Computed values

At the PBEsol+D3 level, Cu3Sn (space group P-6m2) (remark: doubtful) shows an average electron speed at the Fermi level of 7.489 10⁵ m/s.
According to GW (G0W0@PBE), BN (space group P-6m2) (P = 0.5 GPa) has a calculated Eg (direct) of 6.062 eV. As measured, BN (hexagonal (h-BN), P63/mmc) has a smallest direct gap of 6.45 eV (film, doped, 300 K, photocurrent excitation spectroscopy).